Simulation summary

Calculations on CaSrTi2O6 (Pmm2) (+2.25% uniaxial strain along [100]) with rigid-ion Morse (force field) (remark: doubtful) yield an energy relative to the unstrained structure of 3.275 meV/atom and a σ (uniaxial, tension positive) of 3.859 GPa.
Calculations on NbSi3C4 (P3m1) with GFN1-xTB (tight binding) yield a mean atomic volume of 11.9 Å³/atom.
Calculations on chromium molybdenum nitride (CrMoN2) (P3m1) (P3m1-ordered, unlike-pair fraction 19%) with MACE-MPA-0 (machine-learned potential) yield a heat of formation of -0.42 eV atom⁻¹.
Calculations on niobium vanadium carbide (Nb4VC5) (R-3m) ((11-20) biaxial strain, ε = +2%) with RPBE yield a DOS near EF (about ±0.2 eV) of 0.432 states/eV per atom.
With PBE, we obtain for titanium vanadium carbide (TiVC2) (P4/mmm) a bulk modulus K of 276 GPa.
With r2SCAN, we obtain for chalcopyrite cadmium germanium arsenide (biaxially strained by +1.5% in the (001) plane, cell otherwise fixed) (remark: doubtful: differences from other cells or methods may come from unequal k-meshes, smearings or other settings) a lowest zone-center optical phonon frequency (negative if imaginary) of 48.85 cm-1.
With WC, we obtain for PtIrGeSi (Pmn21) a DOS near EF (about ±0.2 eV) of 0.151 states/eV per atom.
Calculations on Ni7ZnO8 (Amm2) with PBE+U yield a mean atomic volume of 11.1 Å³/atom.
Calculations on W3VS2Se6 (P3m1) with PBE+D3(BJ) yield a heat of formation of -0.69 eV atom⁻¹.
With SCAN, we obtain for yttrium potassium oxide (YKO2) (P63/mmc) (external pressure of 1.5 GPa) a mean atomic volume of 18.3 Å³/atom.
Calculations on HfNb3N4 (C2/m) with PET-OMat-S (machine-learned potential) yield a bulk modulus K of 303 GPa.
With HSE06, we obtain for Li2FeO2 (Immm) a net spin moment of 0.40 μ_B/atom.
Calculations on MgGeZnO3 (P3m1) (lattice parameters set to MgCdZnO3 values) with PBEsol yield a lowest zone-center optical phonon frequency (negative if imaginary) of -43.48 cm-1.
Calculations on GeSi2 (I-4m2) ((001) biaxial strain, ε = -0.5%) with Tersoff (force field) (remark: without LO-TO splitting) yield a highest-frequency Γ mode without LO–TO splitting of 518 cm-1.
Calculations on scandium indium gallium nitride (ScInGaN3) (P-3m1) (lattice parameters set to ScInAlN3 values) with PBE (remark: doubtful) yield an average electronic part of the relative permittivity of 9.619 and an isotropically averaged refractive index n(λ → ∞) of 3.101.
With LDA, we obtain for Zn2SeTe (R-3m) a mean atomic volume of 19.7 Å³/atom.
In experiments on TiO2 (P42/mnm), the smallest direct gap is 3.2 eV (rutile). With HSE06, we obtain for rutile TiO2 (P42/mnm) a calculated min. direct gap of 3.209 eV.
Experimentally, FeS2 (Pnnm) has a density of 4.9 g/cm³ (marcasite, mineral specific gravity) and a = 4.445, b = 5.425, c = 3.386 Å (diffraction, on the paper's own axes). Calculations on marcasite FeS2 (Pnnm) with r2SCAN yield a ρ of 4.928 g cm⁻³, a mean nearest-neighbor separation of 2.213 Å, a lattice constant a of 4.428 Å, a b-axis lattice constant of 5.401 Å, a cell length c of 3.380 Å and a ⟨dNN⟩ (S site, 4-fold coordination) of 2.232 Å.
With PW91, we obtain for TiGeO4 (Cmmm) a calculated energy band gap of 1.13 eV.
Calculations on tin magnesium oxide (Sn5MgO6) (P4mm) with HSE06@PBE yield a calculated min. direct gap of 1.996 eV.
Experiment gives Au (Fm-3m) a volume of 16.88 Å³/atom (293 K, diffraction). With vdW-DF2, we obtain for 4H-gold a mean atomic volume of 20.7 Å³/atom.
With PBE, we obtain for theta-dinickel silicide a DOS near EF (about ±0.2 eV) of 0.574 states/eV per atom.
With PBE+D3(BJ), we obtain for CdI2-type hafnium disulfide ((0001) biaxial strain, ε = -3%) a perpendicular strain ε⊥ along the (0001) normal of 1.049 %.
Calculations on zirconium titanium molybdenum silicide (ZrTi3Mo4Si8) (C2) (under uniaxial strain of -1.5% in the [100] direction) with PBE yield a DOS near EF (about ±0.4 eV) of 0.604 states/eV per atom.